Calculated properties

With r2SCAN, we obtain for Pt6Ni26Ge30BSb [#6] a bulk modulus of 148 GPa.

With r2SCAN, we obtain for Au3Co2Ta3 [#10] a bulk modulus of 193 GPa.

Calculations on MoZrO5 [#15] with r2SCAN yield a bulk modulus of 37 GPa.

Calculations on CuKSi10O21 [#13] with r2SCAN+rVV10 yield a bulk modulus of 42 GPa.

Calculations on D019 AlZr3 with r2SCAN yield a bulk modulus of 102 GPa.

Calculations on Ti9Nb3Sn3C8As3 [Pm] with PBEsol yield a bulk modulus of 140 GPa.

With r2SCAN, we obtain for Nb3MoPdHg3C2 [P-3m1] a bulk modulus of 151 GPa.

With r2SCAN, we obtain for Rb2BaO2 [P-3m1] a bulk modulus of 12 GPa.

Calculations on Cd2SeS [#141] with r2SCAN+rVV10 yield a bulk modulus of 79 GPa.

Calculations on PbS (lead monosulfide) [#2] with r2SCAN+rVV10 yield a bulk modulus of 39 GPa. In the lab, PbS (cubic, Fm-3m) shows a bulk modulus of 62 GPa (293 K, polycrystal average from single-crystal data).

Calculations on Ca15Ge8SiO32 [#1] with r2SCAN yield a bulk modulus of 88 GPa.

Calculations on Ga2GeO5 [P6/m] with r2SCAN yield a bulk modulus of 63 GPa.

Calculations on PdAg4Au7 [P3m1] with r2SCAN yield a bulk modulus of 137 GPa.

With r2SCAN, we obtain for hexagonal osmium monoboride a bulk modulus of 374 GPa. When it is measured, the bulk modulus is 431 GPa (powder).

With r2SCAN, we obtain for Ti2Zr2N3 [#12] a bulk modulus of 220 GPa.

Calculations on MoV2O7 [#205] with r2SCAN+U yield a bulk modulus of 76 GPa.

With r2SCAN, we obtain for IrTi4Se8 [#164] a bulk modulus of 71 GPa.

Calculations on Bi8Rh7Zr8 [#216] with r2SCAN yield a bulk modulus of 123 GPa.

Calculations on Li7MgGa3Al4O15 [C2/m] with r2SCAN yield a bulk modulus of 151 GPa.

Calculations on Ti6Ga2O [Fm-3m] with r2SCAN yield a bulk modulus of 146 GPa.

With r2SCAN, we obtain for TiZr2MgN4 [#131] a bulk modulus of 248 GPa.

Calculations on β-tin difluoride [#19] with r2SCAN yield a bulk modulus of 13 GPa. Experiment gives SnF2 (monoclinic, C2/c) a bulk modulus of 17.19 GPa (single crystal, 293 K, adiabatic, Hill average of single-crystal constants, ultrasonic pulse).

With r2SCAN, we obtain for SrO (strontium monoxide) [#164] a bulk modulus of 92 GPa. Experimentally, SrO (Fm-3m) has a bulk modulus of 91.2 GPa (adiabatic).

With r2SCAN, we obtain for Zn6Pd2Rh6Te [#115] a bulk modulus of 174 GPa.